Calculated properties

We ran r2SCAN on BaCu2Ga3 (Cmcm) and found that its density is 7.03 g/cm³, its energy above competing phases is -5 meV/atom, its cohesive energy is 3.42 eV/atom and its states at Fermi level is 0.22 per eV per atom.

When La2Cu2In (P4/mbm) is calculated with PBEsol, the bulk modulus is 66 GPa.

When a S_i center in dolomite-type SrSn(BO3)2 is calculated with r2SCAN, against HSE06's band edges, the defect's donor level, below the conduction-band bottom is 3.94 eV, the defect's acceptor level, above the valence-band top is 3.72 eV and the defect's deepest level, from the nearer band edge is 2.05 eV.

When La2MgPdO6 (P21/c) is calculated with r2SCAN+rVV10, the shear modulus is 78 GPa and the Young's modulus is 200 GPa.

When double perovskite Ba2NiMoO6 (Fm-3m) is calculated with r2SCAN+U, the volume is 13.1 Å³ per atom. In experiments on Ba2NiMoO6 (Fm-3m), the volume is 13.03 Å³/atom (diffraction).

When Mg32GeC15 (Im-3m) is calculated with r2SCANh, the magnetic moment is 0.00 μB per atom.

When LiCu2PSe4 (I-42m) is calculated with r2SCAN+rVV10, the theoretical band gap is 1.11 eV.

We ran the study of a defect (r2SCAN, along one configuration coordinate) on a Cd_Si center in 24R-silicon carbide (R3m) and found that its width of the defect's emission band at half its height, at 300 K is 0.33 eV and its defect's Huang-Rhys factor is 2.3.

We ran r2SCAN on Li4PdSn (Cmcm) and found that its density is 4.41 g/cm³, its energy above competing phases is 3 meV/atom, its cohesive energy is 2.72 eV/atom and its states at Fermi level is 0.25 per eV per atom.

We ran r2SCAN+rVV10 on the (11-20) surface of Bi3In3Se8 (R-3m) and found that its surface energy is 0.35 J/m².

We ran r2SCAN on BiMg2O4 (Pmna) and found that its density is 5.99 g/cm³, its energy above competing phases is 112 meV/atom and its cohesive energy is 4.50 eV/atom.

When Hf3As2 (Pnma) is calculated with r2SCAN, the shear modulus is 73 GPa and the Young's modulus is 187 GPa.